Calculated properties

Zr4PdZn (Cmmm) by DFT-HSE06 (remark: without LO-TO splitting) -> highest Γ-point phonon frequency 220 cm^-1
Be3ZnSe4 (P-43m), at 2.5 GPa by LAK -> volume 18.5 Å³ per atom
LiHgSBr (P3m1) by DFT-r2SCAN (remark: doubtful: two programs disagree under PBEsol) -> volume 26.1 Å³ per atom
CaWO4 (P2/c) by DFT-r2SCAN -> unit-cell parameter a 5.161 angstrom, b lattice parameter 5.716 angstrom, c-axis lattice parameter 5.188 angstrom, crystal density 6.265 g cm⁻³, mean distance to the closest neighbouring atom 1.907 angstrom, ∠(a, c) of the conventional cell 94.24 ° [experimental value: CaWO4 (scheelite, I41/a): density 6.1 g/cm³ (specific gravity)]
TaFe2In (Fm-3m) by DFT-PBEsol -> mean density of states in a window of roughly ±0.2 eV centred on E_F 0.308 states/eV per atom, average Fermi velocity 1.843 10⁵ m/s, Voigt–Reuss–Hill shear modulus 117.1 GPa, isotropic Young's modulus in the Voigt–Reuss–Hill (VRH) scheme 298.8 GPa, single-crystal elastic constant C11 364.6 GPa, single-crystal elastic constant C12 151.0 GPa
thortveitite-type In2Ge2O7, [100]–[010] shear strain: +3.6% by MACE-MPA-0 (machine-learned potential) -> lowest zone-center optical phonon frequency (negative if imaginary) -35.52 cm^-1
RbNaMg2P2 (P4mm) by BEEF-vdW -> volume 25.8 Å³ per atom
CaTlSeI (R3m) by r2SCAN+rVV10 -> m_e* 1.23 m₀
MgSiPAs (I212121) by DFT-r2SCAN (remark: without LO-TO splitting) -> highest Γ-point phonon frequency 464 cm^-1
NbIr (P4/mmm), -1% [100] uniaxial strain by DFT (LDA) -> lowest zone-center optical phonon frequency (negative if imaginary) 152.1 cm^-1
LaAuGa2 (R-3m), (0001) in-plane biaxial strain of +3% by MS-PBEl -> volume 22.6 Å³ per atom
Y2NiZn (Amm2) by DFT-HSE06 -> mean density of states in a window of roughly ±0.2 eV centred on E_F 0.704 states/eV per atom, average Fermi velocity 3.453 10⁵ m/s
TiPtPdZn (I-4m2) by optB88-vdW -> calculated E_gap 0.00 eV
YIn2AlN4 (Cmmm) by WC (remark: doubtful: it includes the strain energy of another functional's geometry) -> formation energy -0.81 eV atom⁻¹
ZrPtS2Se2 (P3m1) by r2SCAN-L (remark: doubtful: it includes the strain energy of another functional's geometry) -> formation energy -1.01 eV atom⁻¹
CsRbKBi (F-43m), keeping the CsRbKSb lattice by DFT-HSE06 -> calculated E_gap 1.09 eV
SrCaSn2O6 (Imm2) by DFT (LDA) (remark: doubtful: it includes the strain energy of another functional's geometry) -> formation energy -2.59 eV atom⁻¹
Rb2K2BeAsP (R3m), -1% uniaxial strain along [11-20] by PET-OMat-S (machine-learned potential) -> volume 36.1 Å³ per atom
Li2CaBr4 (C2/m) by r2SCAN+D3(BJ)-ATM -> volume 27.8 Å³ per atom
Mo3AlGa2Sb3 (Fmm2) by DFT-HSE06 -> formation energy -0.14 eV atom⁻¹
W2Mo2Si7Ge (I4mm), at 1.5 GPa by DFT-r2SCAN -> ΔV/V -0.668 %
Zr2Sn (P4/nmm) by DFT-HSE06 -> mean density of states in a window of roughly ±0.4 eV centred on E_F 0.645 states/eV per atom
LiNaMoSe4 (I-4) by PET-MAD-S 1.6 (machine-learned potential) -> lowest zone-center optical phonon frequency (negative if imaginary) 13.67 cm^-1
Cd4LaY (F-43m) by r2SCAN+SOC -> formation energy -0.36 eV atom⁻¹
Sr2AuP (R-3m) by DFT-r2SCAN -> volume 31.5 Å³ per atom
AlN (F-43m), [001]–[110] shear strain: +3.6% by MEAM (force field) (remark: without LO-TO splitting) -> highest Γ-point phonon frequency 806 cm^-1 [experimental value: AlN (F-43m): highest zone-centre phonon 646 cm⁻¹ (film, infrared spectroscopic ellipsometry)]
BaGa (R-3m), +1.5% [11-20] uniaxial strain by DFT-HSE06 -> calculated E_gap 0.00 eV
Li2Ba2PAs (P-6m2) by SCAN+rVV10 -> volume 26.1 Å³ per atom
Zn3CdSSe2Te (P1), -0.8% [001] uniaxial strain by DFT-PBEsol -> calculated E_gap 0.96 eV
Nb6Ga2C (P4/mmm) by DFT-HSE06 -> calculated E_gap 0.00 eV
LaScSe2O2 (Aea2) by HISS (remark: doubtful) -> hole effective mass (harmonic mean over directions) 0.454 m₀
epsilon-Cu3Sn (Pmmn), (001)-plane biaxial strain: +1.6%, cell clamped out of plane by LDA (VWN) -> mean density of states in a window of roughly ±0.2 eV centred on E_F 0.270 states/eV per atom